{"formula": "Li4B3C9", "sg": "Amm2", "xc": "r2SCAN", "V/N [Å³ per atom]": 8}
{"formula": "Cu3ZnRe6AsTe3S7", "sg": "R3c", "xc": "r2SCAN", "V/N [Å³ per atom]": 23}
{"formula": "Mo2Tc", "sg": "I4/mmm", "xc": "r²SCAN+rVV10", "V/N [Å³ per atom]": 15}
{"formula": "Cu4Al7TiS16", "sg": "R-3m", "xc": "r2SCAN", "V/N [Å³ per atom]": 17}
{"formula": "Hf4ReRh2Ir", "sg": "P4/mmm", "xc": "r2SCAN", "V/N [Å³ per atom]": 17}
{"formula": "Sn4WO11", "sg": "P2_1/c", "xc": "r2SCAN", "V/N [Å³ per atom]": 12}
{"formula": "In3Sn3Mo2S4", "sg": "P3m1", "xc": "r2SCAN", "V/N [Å³ per atom]": 23}
{"formula": "RuGe", "sg": "Pnma", "xc": "r2SCAN", "V/N [Å³ per atom]": 15}
{"formula": "vacancy-ordered double perovskite Cs2TeCl6", "sg": "Fm-3m", "xc": "r²SCAN+rVV10", "V/N [Å³ per atom]": 31, "measured": "volume 31.65 Å³/atom (diffraction)"}
{"formula": "Ra4Pt5Cd", "sg": "C2/m", "xc": "PBEsol", "V/N [Å³ per atom]": 26}
{"formula": "ScAg3", "sg": "I4/mmm", "xc": "r2SCAN", "V/N [Å³ per atom]": 18}
{"formula": "ordered Sc0.125Al0.875N", "sg": "Pm", "xc": "r2SCAN", "V/N [Å³ per atom]": 11}
{"formula": "Li2CN2", "sg": "I4/mmm", "xc": "r2SCAN", "V/N [Å³ per atom]": 12, "measured": "volume 11.78 Å³/atom (diffraction)"}
{"formula": "RaZnCl2F2", "sg": "Cmc2_1", "xc": "r2SCAN", "V/N [Å³ per atom]": 21}
{"formula": "A15 Nb3Ga", "sg": "Pm-3n", "xc": "r2SCAN", "V/N [Å³ per atom]": 17, "measured": "volume 17.21 Å³/atom (diffraction)"}
{"formula": "KMg2BiSe", "sg": "P2_1/c", "xc": "r²SCAN+rVV10", "V/N [Å³ per atom]": 30}
{"formula": "OsBeGe", "sg": "P3_112", "xc": "r2SCAN", "V/N [Å³ per atom]": 12}
{"formula": "Sc3C2O", "sg": "Immm", "case": "non-spin-polarized", "xc": "r2SCAN", "V/N [Å³ per atom]": 12}
{"formula": "Ba2Sr2P2O", "sg": "I4/mmm", "xc": "r²SCAN+rVV10", "V/N [Å³ per atom]": 28}
{"formula": "K2TiCdSi2", "sg": "P-4m2", "xc": "r²SCANh", "V/N [Å³ per atom]": 26}
{"formula": "Ti2Nb3W5Si8N22", "sg": "P-6m2", "xc": "r2SCAN", "V/N [Å³ per atom]": 10}
{"formula": "Ag2BeSnS4", "sg": "I-42m", "xc": "r2SCAN", "V/N [Å³ per atom]": 21}
{"formula": "antiferrodistortive SrTiO3", "xc": "r2SCAN", "V/N [Å³ per atom]": 12, "measured": "volume 11.84 Å³/atom (diffraction)"}
{"formula": "CoNi4Zn2Si8", "sg": "C2/m", "xc": "r2SCAN", "V/N [Å³ per atom]": 13}
{"formula": "ordered Sn0.75Ge0.25", "sg": "P-4m2", "xc": "r2SCAN", "V/N [Å³ per atom]": 32}
{"formula": "BaLaMgTaO6", "sg": "C2/m", "xc": "r2SCAN", "V/N [Å³ per atom]": 13}
{"formula": "Zr3TiNb4O12N4", "sg": "P1", "xc": "HSE06", "V/N [Å³ per atom]": 11}
{"formula": "Li4CuNb5O10", "sg": "P-6m2", "xc": "r²SCAN+U", "V/N [Å³ per atom]": 10}
{"formula": "Ag2MgGeSe4", "sg": "I-42m", "xc": "HSE06", "V/N [Å³ per atom]": 26}
{"formula": "Ru2TiGe", "sg": "Fm-3m", "xc": "r²SCAN+rVV10", "V/N [Å³ per atom]": 14}
{"formula": "TiMoRe2", "sg": "I4/mmm", "xc": "r2SCAN", "V/N [Å³ per atom]": 15}
{"formula": "thoreaulite (SnTa2O6)", "xc": "HSEsol", "V/N [Å³ per atom]": 13, "measured": "SnTa2O6 (Cc): volume 12.85 Å³/atom (diffraction)"}